Calculated properties

Calculations on VSSe [P-6m2] ((0001) in-plane biaxial strain of -2%) with PBE+D3(BJ) yield a lattice parameter a of 3.151 Å, a unit cell dimension c of 12.04 Å, a mass per unit volume of 5.197 g/cm^3, a ⟨dNN⟩ of 2.398 Å, a distance from sulfur to the closest atom in its first coordination shell of 2.346 Å and a maximum first-shell bond length around sulfur of 2.346 Å.
With DFT (PBEsol), we obtain for LuIn3 [Pm-3m] an atomic volume of 22.9 Å³ per atom. As measured, LuIn3 (Pm-3m) has a volume of 23.59 Å³/atom (diffraction).
Calculations on W2V2S3Se5 [Pm] with DFT (PBE) (remark: doubtful: it includes the strain energy of another functional's geometry) yield a heat of formation of -0.71 eV atom⁻¹.
With PET-MAD-S 1.6 (machine-learned potential), we obtain for Li2MgGa [P6_3/mmc] a B0 of 32 GPa.
With DFT (r2SCAN), we obtain for HfZrTaN3 [P3m1] (P = 20 GPa) a calculated band-gap energy of 0.00 eV.
Calculations on Sc4InGaN6 [Pm] with HSE06+D3(BJ)-ATM yield a calculated minimum direct band gap of 2.217 eV.
Calculations on TiSi2O6 [C2] (+1% equibiaxial strain in (100), other strain components zero) with hybrid DFT (HSE06) yield a calculated band-gap energy of 5.99 eV.
With SevenNet-l3i5 (machine-learned potential), we obtain for NaHTa2O6 [R3] (remark: without LO-TO splitting) a maximum zone-center phonon frequency (no LO-TO splitting) of 1188 cm^-1.
With DFT (PBEsol), we obtain for a two-dimensional (2D) nanosheet of GaSBr (biaxially strained in plane by -0.5%) a ⟨dNN⟩ of 2.441 Å, a distance between the outermost atomic planes of 5.577 Å, a distance from gallium to the closest atom in its first coordination shell of 2.392 Å and a maximum first-shell bond length around gallium of 2.538 Å.
With DFT (r2SCAN), we obtain for AgGaSeTe [Cm] (-1.6% axial strain in the [001] direction) a maximum first-shell bond length around tellurium of 3.256 Å.
Calculations on Bi2Sb2P3I3 [Cm] with DFT (PBEsol) yield a heat of formation of 0.07 eV atom⁻¹.
Calculations on Bi2RuScO6 [R3] with MACE-MPA-0 (machine-learned potential) yield a B0 of 96 GPa.
With PBEsol+D3, we obtain for CdHgSTe [P3m1] an atomic volume of 28.8 Å³ per atom.
With rSCAN, we obtain for zirconium silicate (ZrSiO4) [Cmmm] a calculated band-gap energy of 1.99 eV. When ZrSiO4 (body-centred tetragonal, I41/amd) is measured, the band gap is 6.5 eV (approximate experimental value).
Calculations on spinel mercury chromium sulfide with DFT (PBEsol) yield a lattice parameter a of 10.17 Å, a mass per unit volume of 5.473 g/cm^3, a ⟨dNN⟩ of 2.400 Å, a distance from chromium to the closest atom in its first coordination shell of 2.383 Å and a maximum first-shell bond length around chromium of 2.383 Å. When HgCr2S4 (Fd-3m) is measured, a = 10.237 Å (spinel) and the density is 5.32 g/cm³ (spinel).
Calculations on Ca2MnZnO6 [P4/mmm] with DFT-LDA yield an electronic DOS in a window of about ±0.2 eV centered on the Fermi energy of 0.752 states/eV per atom, a spin polarisation near the Fermi level of 63.84 % and a maximum local spin moment of 1.484 μB.